At the DFT (PBEsol) level, a sheet of SnCrTe3 shows a largest local magnetic moment (spin contribution) of 2.991 Bohr magnetons.
At the DFT (PBEsol) level, Bi1 Mn2 O6 Sc1 (R3, No. 146) ([0001] axis strained by +3.6%, remaining dimensions unchanged) shows a largest local magnetic moment (spin contribution) of 4.064 Bohr magnetons, an elastic strain energy of 7.016 meV per atom and a tension-positive uniaxial stress of 5.862 GPa.
According to PBE+U, MnGaBO4 (Ccc2) has a largest local magnetic moment (spin contribution) of 4.650 Bohr magnetons.
At the r2SCAN meta-GGA level, TlFeF4 (C2/c) shows a largest local magnetic moment (spin contribution) of 4.250 Bohr magnetons.
According to rev-vdW-DF2, Mn1 P1 S3 (C2/m, No. 12) (+0.8% biaxial strain parallel to (001)) has a largest local magnetic moment (spin contribution) of 4.170 Bohr magnetons, an elastic strain energy of 0.917 meV per atom and a mean in-plane normal stress in the tension-positive convention of 1.031 GPa. In experiments on unstrained Mn1 P1 S3 (C2/m), the ordered moment is 4.43 μB (for Mn, by neutron diffraction).
According to r2SCAN meta-GGA, Cr1 O7 Ti1 Y2 (Cmc2₁, No. 36) has a largest local magnetic moment (spin contribution) of 2.050 Bohr magnetons.
At the PBE+U level, Ag1 Fe1 O4 Ti1 (Imma, No. 74) shows a largest local magnetic moment (spin contribution) of 4.250 Bohr magnetons.
According to DFT (PBEsol), B-type Gd₂O₃ (-1.2% biaxial strain parallel to (001)) has a largest local magnetic moment (spin contribution) of 6.781 Bohr magnetons, an elastic strain energy of 3.914 meV per atom and a mean in-plane normal stress in the tension-positive convention of -3.449 GPa.
According to SCAN, a free-standing 2D crystal of As1 Mn2 P1 S6 (biaxial strain ε_∥ = +6%) has a largest local magnetic moment (spin contribution) of 4.130 Bohr magnetons.
At the DFT (PBEsol) level, Cs2 Ni1 O2 (I4/mmm, No. 139) shows a largest local magnetic moment (spin contribution) of 1.181 Bohr magnetons.
At the revTPSS level, cubic SrVO₃ (remark: doubtful) shows a largest local magnetic moment (spin contribution) of 0.332 Bohr magnetons.
At the DFT (PBE) level, Cu1 Gd1 Sn1 (P6₃mc, No. 186) shows a largest local magnetic moment (spin contribution) of 6.805 Bohr magnetons. As measured, it has an ordered moment of 6 μB (polycrystal, for Gd, 4 K, neutron powder diffraction).